## SnGeSe2 [Pmc21]
LDA results
remark: doubtful: it includes the strain energy of another functional's geometry
heat of formation: -0.30 eV atom⁻¹

## zircon TbVO4
HSE06 results
theoretical bandgap: 3.49 eV

## Ca2SrPBi, film, in (110) orientation,, thickness: approx. 9 Å, indexing: ordered cell
PBE results
ionization energy: 3.57 eV

## ordered Cd0.5Hg0.5S [No. 31], (100) surface plane, 12.7 Å thick film
PBE results
surface energy γ: 0.23 J m-2

## PtNi2, film, in (110) orientation,, ~8 Å slab cut parallel to {100} of the cubic parent structure, with Fe occupying the outermost Pt sites
PBEsol results
net spin moment: 0.99 μ_B/atom

## Sc2S3 [C2/m], (010) surface, 5.5 Å film
r2SCAN+rVV10 results
E_vac − E_CBM: 3.71 eV

## hcp Pd [No. 194], (0001) surface plane, 4.6 Å thick film
optB86b-vdW results
work function Φ: 5.46 eV
lab value: Pd (Fm-3m): work function 5.12 eV (given as minus the chemical potential of the bulk metal)

## GaAl2Sb3 [No. 156], (11-20) surface plane, 8.7 Å thick film
r2SCAN+rVV10 results
remark: doubtful: it includes the strain energy of another functional's geometry
surface energy γ: 0.72 J m-2

## Ga2Al2As3P [No. 6], Si dopant on an As site (site 3 of 3), 16.7% Si substitution
r2SCAN results
theoretical largest gap near EF: 0.914 eV
theoretical energy of the lowest unoccupied state relative to the highest occupied state: 0.000 eV

## Ge2Si [No. 74]
PET-OMAD-S (machine-learned potential) results
cell volume per atom: 21.7 Å³ per atom

## ordered GaTe0.5Se0.5 [No. 160]
PBE0@PBE results
remark: doubtful: the step to a band edge, which was taken from another method's bands, may not hold here
theoretical bandgap: 1.08 eV
lab value: GaTe0.5Se0.5 (alloy, monoclinic, C2/m): band gap 1.8 eV (nanostructure, photoluminescence)

## rock-salt TiN [Fm-3m], (001) surface, 6.4 Å film
LDA results
electronic density of states near the Fermi level (within about 0.2 eV): 0.379 states/eV per atom

## ZrSnS4 [No. 10], 2D sheet, 1 monolayer
PBE+D3(BJ) results
ionization energy: 6.54 eV

## La3Sc [No. 44]
PET-OMAD-S (machine-learned potential) results
cell volume per atom: 30.6 Å³ per atom

## Mg3Tm [No. 221]
PBEsol results
heat of formation: -0.02 eV atom⁻¹

## monoclinic CsH2PO4 [No. 11]
PBE results
theoretical largest gap near EF: 5.082 eV
theoretical energy of the lowest unoccupied state relative to the highest occupied state: 5.082 eV

## wurtzite CuCl [P63mc], (11-20) surface, 5.6 Å film
RPBE results
surface energy γ: -0.07 J m-2

## PtGeSb2Te5 [No. 156], Sn dopant on a Sb site (site 1 of 2), 25% Sn substitution
rev-vdW-DF2 results
electronic density of states near the Fermi level (within about 0.4 eV): 0.486 states/eV per atom

## OICl [No. 148], N dopant on an O site, 1/12 substitution
PBEsol results
unit cell dimension a: 15.42 Å
unit-cell edge length c: 6.636 Å
average nearest-neighbor distance at the doped site: 1.961 Å
per-atom volume change ΔV/V0: -0.266 %

## Y3ScCu4 [No. 229]
RPBE results
electronic density of states near the Fermi level (within about 0.4 eV): 0.769 states/eV per atom

## TaMoN2 [No. 156], (11-20) surface plane, 4.6 Å thick film
PBEsol results
surface energy γ: 1.46 J m-2

## 3C-SiC [No. 216], (110) surface plane, hydrogen-terminated film, 6.2 Å thick
PBE results
ionization energy: 5.17 eV

## ZnCdSn2O6 [R3]
PBEsol results
heat of formation: -1.56 eV atom⁻¹

## Cd2NF [No. 166]
PBEsol+D3(BJ) results
electronic density of states near the Fermi level (within about 0.2 eV): 0.158 states/eV per atom
mean Fermi velocity ⟨vF⟩: 2.334 10⁵ m/s